{"formula": "NpRuZn", "sg": "Imma", "xc": "PBE", "heat of formation [eV atom⁻¹]": -0.10}
{"formula": "AlOCl", "sg": "Pmmn", "xc": "vdW-DF-cx", "heat of formation [eV atom⁻¹]": -2.52, "experimental value": "formation enthalpy = -794.8 kJ/mol (powder, 298 K, solution calorimetry)"}
{"formula": "EuRh₂Sn", "sg": "Cmcm", "xc": "PBE", "heat of formation [eV atom⁻¹]": -0.49}
{"formula": "LaInGa", "sg": "P6₃/mmc", "xc": "r2SCAN", "heat of formation [eV atom⁻¹]": -0.70}
{"formula": "TlBiTe2", "sg": "R-3m", "xc": "rev-vdW-DF2", "heat of formation [eV atom⁻¹]": -0.29}
{"formula": "NiRhAs", "sg": "P4/nmm", "xc": "r2SCAN", "heat of formation [eV atom⁻¹]": -0.43}
{"formula": "Mo₃O₆(PO₄)₂", "sg": "C2", "xc": "r2SCAN+U", "heat of formation [eV atom⁻¹]": -2.06}
{"formula": "Zr3N3SF", "sg": "R-3m", "xc": "r2SCAN+rVV10", "heat of formation [eV atom⁻¹]": -2.31}
{"formula": "TlBeCl₄", "sg": "P3̄", "xc": "r2SCAN", "heat of formation [eV atom⁻¹]": -1.29}
{"formula": "Li₂Be₁₁H₂₄", "sg": "Cc", "xc": "r2SCAN", "heat of formation [eV atom⁻¹]": -0.13}
{"formula": "TiOI", "sg": "Pmmn", "xc": "r2SCAN+U+rVV10", "heat of formation [eV atom⁻¹]": -2.15}
{"formula": "CsSr₂H₅", "sg": "I4/mcm", "xc": "r2SCAN", "heat of formation [eV atom⁻¹]": -0.51}
{"formula": "SrHfCl₆", "sg": "Fddd", "xc": "PBE", "heat of formation [eV atom⁻¹]": -2.11}
{"formula": "Cs₂SrCaBi₂", "sg": "P2₁/m", "xc": "r2SCAN", "heat of formation [eV atom⁻¹]": -0.87}
{"formula": "Cs10Cu9Br6Cl14", "sg": "Imm2", "xc": "r2SCAN", "heat of formation [eV atom⁻¹]": -1.41}
{"formula": "NiFeIO₆", "sg": "P4₂nm", "xc": "r2SCAN+U", "heat of formation [eV atom⁻¹]": -0.98}